La2MgZnN in P4/mmm; PBEsol; density of states within about 0.4 eV of the Fermi level 0.678 states/eV per atom; shear modulus (Hill average) 42.89 GPa; Young's modulus (Hill average) 107.3 GPa; elastic constant C11 148.4 GPa; elastic constant C12 28.83 GPa; elastic constant C13 46.12 GPa
MgAg2SiSe4 in I-4; EV93; electron effective mass 0.20 m_e
Ac2NOCl in No. 119; r2SCAN; lattice constant a 4.235 Å; lattice constant c 13.47 Å; density 7.144 g/cm³; mean distance to the nearest neighbour 2.688 Å; mean distance from Cl to its 22 nearest neighbours 3.975 Å
NbAs in No. 109, biaxial ε∥ = -1.2%, (100) plane; PBEsol; energy relative to the unstrained cell 4.091 meV/atom; mean in-plane stress, positive in tension -3.122 GPa
LaYTl2Te4 in No. 10; r2SCAN; density 6.495 g/cm³; mean distance to the nearest neighbour 3.227 Å; lattice constant a 7.906 Å; lattice constant b 4.560 Å; lattice constant c 8.546 Å; β of the conventional cell 107.9 °
Ni6BSi2 in No. 189; BLYP; density of states within about 0.2 eV of the Fermi level 0.452 states/eV per atom
NaLi2As in No. 160; SG4 (remark: doubtful: the gap is so narrow that the bands may be inverted); hole mass (harmonic mean over directions) 0.182 m_e
GaAl2N3 in No. 139, biaxial ε∥ = -0.8%, (001) plane; ωB97X; calculated band gap 9.0 eV [expt.: GaAl2N3 (alloy, P63mc): band gap = 4.87 eV (film, optical transmittance and reflectance)]
dolomite-type SrMgC2O6, biaxial ε∥ = +2%, (0001) plane; r2SCAN; energy relative to the unstrained cell 5.490 meV/atom; mean in-plane stress, positive in tension 3.795 GPa
W2Mo in No. 123; HSE06; calculated band gap 0.0 eV
GaAlNAs in No. 17, +2% biaxial (010) strain at constant perpendicular cell length; OFR2 (remark: doubtful: the average over energy may be far from the value at the Fermi level itself, and can even change the other way); density of states within about 0.2 eV of the Fermi level 0.167 states/eV per atom
Rb2AsOF5 in No. 107, +1% biaxial (110) strain at constant perpendicular cell length; HISS; calculated smallest direct gap 6.508 eV
MgHgO2 in R-3m; MS0; hole mass (harmonic mean over directions) 1.396 m_e
BiSBr in No. 11, +1.6% biaxial (100) strain at constant perpendicular cell length; DD-r2SCANH; calculated band gap 2.6 eV [expt.: unstrained BiSBr (Pnma): band gap = 1.95 eV (experimental value quoted from Springer Materials)]
LaAuAs in P63/mmc; HSE06; density of states within about 0.2 eV of the Fermi level 0.606 states/eV per atom; shear modulus (Hill average) 46.95 GPa; Young's modulus (Hill average) 120.1 GPa; elastic constant C11 177.7 GPa; elastic constant C12 81.37 GPa; elastic constant C13 53.65 GPa
Li2LuBiTe4 in No. 10; r2SCAN+D3(BJ)+SOC; volume 28 Å³/atom
In5P2As2Sb in No. 119; B3LYP; calculated band gap 0.6 eV
Pd3Pt3Ag2 in C2/m; HSE06; calculated band gap 0.0 eV
MgCN2 in No. 166, -0.5% [0001] uniaxial strain; PBEsol; volume 11 Å³/atom
Zr6InSi in No. 200; r2SCAN; formation energy -0.3 eV/atom
NaAg3TiS4 in P-43m; PBEsol; formation energy -0.7 eV/atom
Li2BaAsP in I4mm; SOGGA11-X; volume 21 Å³/atom
Co2Al2Ge in No. 164; LDA; density of states within about 0.2 eV of the Fermi level 0.601 states/eV per atom
Nb2Pt in No. 140, under 3 GPa pressure; PBEsol; density of states within about 0.2 eV of the Fermi level 0.948 states/eV per atom